DFT results

[HSE06+D3] GdB6 [Pm-3m]: spin magnetic moment of Gd = 7.05 μ_B [measured: ordered moment 6.9 μB (for Gd, by neutron diffraction)]
[BLYP] lithium gadolinium tetrafluoride [I4₁/a, No. 88]: spin magnetic moment of Gd = 6.83 μ_B
[LAK] GdNi [Cmcm]: spin magnetic moment of Gd = 7.24 μ_B, spin magnetic moment of Ni = 0.35 μ_B [measured: ordered moment 0.11 μB (orthorhombic CrB type, for Ni, 25 K, Ni L2)]
[DFT-PBE] GdPd [Cmcm, No. 63]: spin magnetic moment of Gd = 6.98 μ_B